Computed values

r2SCAN+rVV10 run on TaNbH2Se4 (space group P-6m2) finished: calculated band gap = 1.64 eV
r2SCAN+D4 run on MoSeS (space group P-3m1) finished: calculated band gap = 0.32 eV; vs observed: MoSeS (P3m1): optical gap = 1.78 eV (film, 1 layer, 0 K, photoluminescence of the neutral exciton)